Simulation summary

InSb2S4Cl (C2/m) by PET-OMAD-S+D3(BJ) (machine-learned potential) → cell volume per atom 22 A^3/atom; vs experimental value: volume = 24.32 Å³/atom (293 K, diffraction)
Ga2BP3 (Cc), S replacing P (SP) (site 2 of 3), 1/18 substitution by PET-OMat-S (machine-learned potential) → substitution energy 0.2 eV
Cs2SiCl5F (I4mm) by PBEsol → mixing energy relative to Cs2SiF6 and Cs2SiCl6 in the Fm-3m structure 3.504 meV atom⁻¹
Ga3NPAs (010) surface (Cm), 3.7 Å thick by vdW-DF-cx → computed electronic band gap 2.1 eV
Sn2GeSi5 (Pm) by GFN1-xTB (tight binding) → cell volume per atom 24 A^3/atom
GaAlSb2 (R3m) by PBEsol → ΔEf -0.1 eV per atom
Cs2Mg2Br2ClI3 (Pm) by MACE-MPA-0 (machine-learned potential) → ΔEf -1.7 eV per atom
NiTiCl6 (R3), nanosheet, 2-layer stack by LDA → net spin moment 0.2 μB/atom
zirconium triselenide (P21/m), nanosheet, layer count 1 by optB86b-vdW → ionization energy 5.3 eV
orthorhombic cobalt ditelluride (Pnnm), Zn replacing Co (ZnCo), 1/8 substitution by LDA → mean density of states in a window of roughly ±0.4 eV centred on EF 0.703 states/eV per atom, total magnetic moment per cell 0.000 μB, highest spin magnetic moment among all atomic sites 0.000 μB
α-PbF2 (Pnma), (010) surface, 7.7 Å film by PBE0@PBE → computed minimum direct energy gap 6.446 eV; vs experimental value: bulk PbF2 (CaF2 type, Fm-3m): band gap = 5.0 eV (approximate)
AgCuBr2 (11-20) surface (R3m), 8.4 Å thick by HSEsol → computed minimum direct energy gap 2.401 eV